First-principles data

ZnCdMgAsP [P3m1] was studied in r2SCAN+rVV10, where its volume per atom equals 21 Å^3/atom.
Li2NiFeO4 [P2/m] was studied in r2SCAN+U, where its volume per atom equals 9 Å^3/atom.
Within optB88-vdW, cubic perovskite BiRbO3 is found to have a volume per atom of 16 Å^3/atom.
Ba2Y2ZrTiN6 [C2] was studied in HSEsol, where its volume per atom equals 16 Å^3/atom.
Zn2Mg2GeSi2As6S [P1] was studied in r2SCANh, where its volume per atom equals 22 Å^3/atom.
Experiment gives PdTe2 (P-3m1) a volume of 23.90 Å³/atom (113 K, diffraction). Within r²SCAN, PdTe2 [Pa-3] is found to have a volume per atom of 25 Å^3/atom.
Within r²SCAN, Mn3LiTe4 [P-43m] is found to have a volume per atom of 31 Å^3/atom.
Within r2SCAN+rVV10, InSCl [P3m1] is found to have a volume per atom of 28 Å^3/atom.
When SiO2 (P3221) is measured, the volume is 12.56 Å³/atom (diffraction). β-cristobalite SiO2 [I-42d] was studied in r²SCAN, where its volume per atom equals 15 Å^3/atom.
When InCl (P213) is measured, the volume is 29.56 Å³/atom (diffraction). Within r²SCAN, InCl [Cmcm] is found to have a volume per atom of 30 Å^3/atom.
In3CaSe4 [Pm-3m] was studied in r2SCAN+rVV10, where its volume per atom equals 25 Å^3/atom.
VAcO4 [P21/c] was studied in r²SCAN, where its volume per atom equals 15 Å^3/atom.